DFT results

PtIr (space group No. 166) by r²SCAN => bulk modulus 325 GPa [lab value: Ir0.5Pt0.5 (fcc solid solution, Fm-3m): bulk modulus = 321 GPa (300 K, synchrotron XRD in diamond anvil cell)]
NiLi₂Br₅ (space group No. 8) by MACE-MPA-0 (machine-learned potential) => elastic Debye temperature 144.3 K
Mg2TaN3 (space group C2/c) by r²SCAN => formation energy -1.36 eV/atom
ReNb₈ (space group No. 139), pressurized to 4 GPa by PBEsol => volume 16.8 Å³/atom
In₂AuAg₃MgCa (space group No. 160), R3m ordering, 50% unlike pairs by PBEsol => volume 19.7 Å³/atom
ZnCuAgSiSe₄ (space group No. 82) by r²SCAN => volume 22.6 Å³/atom
RbIrS2 (space group P-3m1) by HSE06 => computed smallest direct gap 2.538 eV, shear modulus (Hill average) 43.55 GPa, Young's modulus (Hill average) 110.2 GPa, elastic constant C11 168.1 GPa, elastic constant C12 54.57 GPa, elastic constant C13 37.23 GPa
CuGe₂As₃ (space group No. 44) by PBEsol (remark: doubtful: the average over energy may be far from the value at the Fermi level itself, and can even change the other way) => density of states within about 0.2 eV of the Fermi level 0.117 states/eV per atom
HgCdMg₄S₆ (space group No. 1) by MACE-MPA-0 (machine-learned potential) => volume 24.3 Å³/atom
Pd₃Mg (space group No. 59), pressurized to 12 GPa by r²SCAN => lattice constant a 4.438 Å, lattice constant b 5.498 Å, lattice constant c 4.675 Å, density 10.01 g/cm³, mean distance to the nearest neighbour 2.701 Å, shortest distance from Pd to its first shell of neighbours 2.699 Å
OsCrTa₂ (space group No. 123) by PBEsol => elastic Debye temperature 357.6 K
In₆TeSe₂S₃ (space group No. 156), -3% strain applied along the [112̄0] axis by revPBE0 (remark: doubtful) => computed band gap 1.21 eV